DFT results

SevenNet-0 (machine-learned potential) run on HfO₆RuSr₂ [C2/m] finished: cell volume per atom = 13 Å3/atom
LAK run on O₅TiW [Amm2] finished: average DOS within approximately ±0.2 eV of the Fermi level = 0.051 states/eV per atom
DFT (PBEsol) run on MoO₈Pb₂W [I4̄] (remark: doubtful) finished: electron band mass = 1.24 m_e
DFT (PBEsol) run on HfO₈TiZr₂ [I4̄], -2% uniaxial strain parallel to [110] finished: strain energy per atom = -0.195 meV atom⁻¹, uniaxial tensile stress (negative in compression) = -0.184 GPa
PBE+D3(BJ) run on AsScSe₂Te [R3m] (remark: doubtful: the gap is so narrow that the bands may be inverted) finished: electron band mass = 0.57 m_e
Stillinger-Weber (force field) run on CdZn2S3 [P3m1], -2.4% biaxial strain in the (0001) plane finished: cell volume per atom = 21 Å3/atom
DFT (PBEsol) run on Li₂NbO₆Ta [R3], -1% uniaxial strain parallel to [0001] finished: calculated lowest direct bandgap = 3.542 eV
r2SCAN+D3(BJ) run on BCuGaTe₄ [I4̄], -3% uniaxial strain parallel to [001] finished: average DOS within approximately ±0.2 eV of the Fermi level = 0.407 states/eV per atom
rigid-ion Morse (force field) run on O₆SnSr₂Ti [P4/m] (remark: doubtful) finished: cell volume per atom = 13 Å3/atom
PET-OMat-S (machine-learned potential) run on C₇Ge₅ [Cm], pressurized to 6 GPa finished: cell volume per atom = 12 Å3/atom
SevenNet-0 (machine-learned potential) run on NbTe₂, ultrathin sheet finished: mean in-plane stiffness (2D Young's modulus) = 26.65 N/m
DFT (PBE) run on AsTe [Fm3̄m], +0.8% uniaxial strain parallel to [111] (remark: doubtful) finished: average DOS within approximately ±0.2 eV of the Fermi level = 0.570 states/eV per atom, avg. Fermi velocity v_F = 14.30 10⁵ m/s
PBEsol+D3 run on INa₃S [R3m] finished: relative energy vs. the Pm3̄m polymorph = 0.00 meV atom⁻¹
DFT (PBEsol) run on Fe2Co3Pt3 [Fmmm], on the lattice of Fe2Co3Ni3 finished: mean nearest-neighbour distance = 2.459 Å, avg. NN distance at the Pt site (12 neighbors) = 2.465 Å
DFT-LDA run on MnSe [I-4m2], +1% biaxial strain in the (110) plane finished: cell volume per atom = 22 Å3/atom; vs experiment: unstrained MnSe (P63mc): volume = 24.70 Å³/atom (diffraction)
r2SCAN meta-GGA run on GePt [Pnma], with the lattice vectors of NiGe finished: average DOS within approximately ±0.2 eV of the Fermi level = 0.169 states/eV per atom